Simulation summary

crystal & space group & functional & remark & energy of formation [eV/atom] & experiment \\
\hline
Zr$_{4}$AlN$_{2}$ & #63 & PET-OMAD-S (machine-learned potential) & - & -1.30 & - \\
Sc$_{4}$HfN$_{4}$ & #87 & DFT-r2SCAN & - & -1.94 & - \\
ordered SrPbSTe$_{0.75}$Se$_{0.25}$ & #160 & DFT-HSE06 & - & -1.31 & - \\
gamma-CsPbI3 & Pnma & DFT-r2SCAN & - & -1.36 & formation enthalpy = -538.9 kJ/mol (solution calorimetry in DMSO) \\
RuSn4 & Ccce & DFT-HSE06 & doubtful: it includes the strain energy of another functional's geometry & -0.10 & - \\
Hf$_{3}$ZrNi$_{4}$Ga$_{2}$BiSb & #5 & DFT-r2SCAN & - & -0.66 & - \\
HfTaV$_{2}$Ge$_{2}$ & #63 & BEEF-vdW & doubtful: it includes the strain energy of another functional's geometry & -0.46 & - \\
YSc$_{5}$P$_{6}$ & #12 & PET-MAD-S 1.6 (machine-learned potential) & - & -1.72 & - \\
YScAs & #129 & DFT-PBEsol & - & -1.11 & - \\
NbSe$_{4}$ & #124 & DFT-HSE06 & doubtful: it includes the strain energy of another functional's geometry & -0.59 & - \\
Hf$_{4}$Bi$_{3}$Sb$_{5}$ & #42 & DFT-r2SCAN & - & -0.27 & - \\
Mg2Rh2Si & P4/mbm & DFT (LDA) & doubtful: it includes the strain energy of another functional's geometry & -0.65 & - \\
ordered W$_{0.5}$Mo$_{0.5}$S$_{0.5}$Te$_{1.25}$Se$_{0.25}$ & #8 & SG4 & doubtful: it includes the strain energy of another functional's geometry & -0.42 & - \\
Fe2P-type Pt2Ge & P-62m & DFT-HSE06 & - & -0.54 & - \\
Pb$_{6}$STe$_{4}$Se & #8 & DFT-r2SCAN & - & -0.55 & - \\
TlInTiF$_{6}$ & #8 & DFT-HSE06 & - & -2.84 & - \\
AuAg$_{3}$ & #12 & DFT-PBEsol & - & -0.04 & - \\
Sc$_{3}$Cu$_{2}$AgSe$_{6}$ & #162 & DFT-PBEsol & - & -1.08 & - \\
titanium diselenide & #166 & r2SCAN+D3(BJ) & - & -1.29 & - \\
AuAg$_{6}$In$_{2}$ & #12 & DFT (LDA) & doubtful: it includes the strain energy of another functional's geometry & -0.06 & - \\
ZnGaSnSb3 & Imm2 & DFT (LDA) & doubtful: it includes the strain energy of another functional's geometry & 0.04 & - \\
Ca$_{2}$Pd$_{3}$Sb & #194 & DFT-r2SCAN & - & -0.83 & - \\
Mg7Pd2Ag & P3m1 & DFT-HSE06 & doubtful: it includes the strain energy of another functional's geometry & -0.34 & - \\
ScSb$_{3}$Se$_{4}$Te$_{2}$ & #6 & SevenNet-0+D3(BJ) (machine-learned potential) & - & -0.60 & - \\
CaSc$_{4}$Zn$_{5}$ & #123 & WC & doubtful: it includes the strain energy of another functional's geometry & -0.30 & - \\
Sr$_{2}$MgS$_{2}$I$_{2}$ & #139 & MS2 & - & -1.91 & - \\
Ir$_{4}$CuGa$_{3}$ & #139 & DFT-HSE06 & doubtful: it includes the strain energy of another functional's geometry & -0.47 & - \\
ordered Cd$_{0.25}$Hg$_{0.75}$S$_{0.5}$Se$_{0.25}$Te$_{0.25}$ & #38 & PET-OMat-S (machine-learned potential) & - & -0.23 & - \\
CaLaCuGa & #216 & rMS-RPBEl & doubtful: it includes the strain energy of another functional's geometry & -0.30 & - \\
TaSn3S6Se2 & Pm & DFT-r2SCAN & doubtful: it includes the strain energy of another functional's geometry & -0.62 & - \\
CoAgCu4 & P4mm & DFT-HSE06 & doubtful: it includes the strain energy of another functional's geometry & 0.08 & - \\
YRuSn2 & Cmcm & MS0 & doubtful: it includes the strain energy of another functional's geometry & -0.64 & - \\